Calculated properties

| compound | space group | case | method | remark | result | measured |
|---|---|---|---|---|---|---|
| Sr2LaNbO6 | P4/mmm | - | MACE-MPA-0 (machine-learned potential) | without LO-TO splitting | top optical phonon 741 cm⁻¹ | - |
| intermetallic AgCuAl | P3m1, no. 156 | at 6 GPa | PET-OMat-S (machine-learned potential) | - | volume 14.4 Å³ per atom | - |
| LiMn2O4 (lithium manganese oxide) | Imma, no. 74 | - | PET-OMat-S (machine-learned potential) | not the ground state | volume 10.3 Å³ per atom | LiMn2O4 (Fd-3m): volume = 9.98 Å³/atom (diffraction) |
| HfSiC2 | P6_3mc, no. 186 | - | RPBE | - | hole mass (harmonic mean over directions) 0.425 m_e | - |
| GeSb2S4 | - | free-standing 2D crystal, in the unit cell of GeSb2Se4 | PBE+D2 | doubtful | work function 6.20 eV | - |
| α-quartz GeO2 | P3221 | +1.5% uniaxial strain along [1-100] | HSE06@PBE | - | theoretical band gap 5.27 eV | unstrained GeO2 (hexagonal, quartz type, P3121): band gap = 6.6 eV |
| Sc2InN3 (scandium indium nitride) | P-3m1, no. 164 | (10-10) biaxial strain, ε = -1% | PET-OMAD-S (machine-learned potential) | - | volume 11.4 Å³ per atom | - |
| TiN (titanium nitride) | - | (110) biaxial strain, ε = -1% | DFT (PBEsol) | - | density 5.607 g/cm³; mean distance to the nearest neighbour 2.081 Å; shortest distance from N to its first shell of neighbours 2.081 Å; longest distance from N to its first shell of neighbours 2.098 Å; strain normal to the (110) plane 0.651 % | unstrained TiN (Fm-3m): density = 5.39 g/cm³ |
| corderoite (Hg3S2Cl2) | I2_13, no. 199 | at 2 GPa | r2SCAN meta-GGA | - | volume 24.9 Å³ per atom | Hg3S2Cl2 (I213) at ambient pressure: volume = 25.60 Å³/atom (diffraction) |
| Cu3Ni | Pm-3m | - | r2SCAN meta-GGA | - | energy of formation 0.03 eV per atom | - |
| Mo2N (molybdenum nitride) | R-3m, no. 166 | - | DFT (PBEsol) | - | density of states within about 0.2 eV of the Fermi level 0.577 states/eV per atom; mean Fermi velocity 4.018 10⁵ m/s | - |
| α-GeTe | - | (10-10) biaxial strain, ε = -2.4% | DFT (PBEsol) | - | lattice constant c 10.20 Å; density 6.493 g/cm³; mean distance to the nearest neighbour 2.797 Å; shortest distance from Te to its first shell of neighbours 2.797 Å; longest distance from Te to its first shell of neighbours 3.114 Å; strain normal to the (10-10) plane 3.224 % | unstrained GeTe (rhombohedral, R3m): density = 6.19 g/cm³; unstrained GeTe (trigonal, R3m): c = 10.66 Å |
| Ba3HfTi2O9 (barium hafnium titanium oxide) | Cmm2, no. 35 | - | rVV10 | - | volume 13.9 Å³ per atom | - |
| sillimanite (Al2SiO5) | - | (100) biaxial strain, ε = -0.8% | MACE-MPA-0 (machine-learned potential) | - | energy relative to the unstrained cell 1.303 meV/atom; mean in-plane stress, positive in tension -2.456 GPa | - |
| BN | P-6m2 | - | DFT-LDA | without LO-TO splitting | top optical phonon 1393 cm⁻¹ | BN (hexagonal, AA' stacking, P63/mmc): highest zone-centre phonon = 1367 cm⁻¹ (infrared spectroscopy) |
| fcc Fe | - | - | PET-OMat-S (machine-learned potential) | not the ground state | volume 10.3 Å³ per atom | volume = 11.89 Å³/atom (diffraction) |
| CrAgSeTe | R3m, no. 160 | - | DFT-LDA | - | largest spin moment on one atom 2.799 μB; shear modulus (Hill average) 24.71 GPa; Young's modulus (Hill average) 66.60 GPa; elastic constant C11 95.78 GPa; elastic constant C12 43.96 GPa; elastic constant C13 61.57 GPa | - |
| ordered In0.8Ga0.2Sb | R3m, no. 160 | - | DFT (PBEsol) | doubtful | density of states within about 0.2 eV of the Fermi level 0.027 states/eV per atom | - |
| Sr2MgOsO6 (strontium magnesium osmium oxide) | Fm-3m, no. 225 | sheared by +4.5% between the [110] and [001] axes | DFT (PBE) | - | net moment 0.19 μB per atom | - |
| Si2GeO6 | C2, no. 5 | - | r2SCAN meta-GGA | doubtful: it includes the strain energy of another functional's geometry | energy of formation -2.61 eV per atom | - |
| Li2NbBiO6 (lithium niobium bismuth oxide) | R3, no. 146 | +2% [0001] uniaxial strain | LAK | - | mean electron mass 0.70 electron masses | - |
| Bi2MnFeO6 (bismuth manganese iron oxide) | R3, no. 146 | - | SCAN | - | net moment 0.76 μB per atom | - |
| zinc-blende HgTe | - | +1.6% axial strain along [110] at fixed cross-section | DFT (PBE) | - | mean distance to the nearest neighbour 2.893 Å; shortest distance from Te to its first shell of neighbours 2.893 Å; longest distance from Te to its first shell of neighbours 2.902 Å | - |
| Pb2AlTaO6 (lead aluminum tantalum oxide) | P4/mmm, no. 123 | (001) biaxial strain, ε = +1% | GW (G₀W₀@PBE) | - | theoretical smallest direct gap 2.674 eV | - |
| CuPt-ordered In0.5Ga0.5Sb | - | +1% [0001] uniaxial strain | DFT-LDA | - | theoretical band gap 0.00 eV | unstrained In0.5Ga0.5Sb (alloy, F-43m): band gap = 0.43 eV |
| cubic SrTiO3 | Pm-3m | - | LAK | - | lowest optical phonon at the zone centre (negative if imaginary) -97.58 cm⁻¹ | - |
| SnPtS4 (tin platinum sulfide) | P2/m, no. 10 | - | GW (G₀W₀@PBE) | - | theoretical smallest direct gap 1.728 eV | - |
| Sr2GeReO6 | P-3m1, no. 164 | - | DFT (PBEsol) | not the ground state; without LO-TO splitting | top optical phonon 647 cm⁻¹ | - |
| BaS (barium sulfide) | P6_3/mmc, no. 194 | +2.4% [1-100] uniaxial strain | r2SCAN meta-GGA | - | energy relative to the unstrained cell 3.074 meV/atom; uniaxial stress, positive in tension 1.345 GPa | - |
| B2 GaCo | - | -3.6% [110] uniaxial strain | AM05 | without LO-TO splitting | top optical phonon 261 cm⁻¹ | - |
| HfTi3Al2C2 (hafnium titanium aluminum carbide) | P3m1, no. 156 | - | MACE-MPA-0 (machine-learned potential) | - | bulk modulus 134 GPa | - |
| Ti2Ni2GeSi | P21/m | -0.5% biaxial strain in the (010) plane | DFT (PBEsol) | - | volume 13.1 Å³ per atom | - |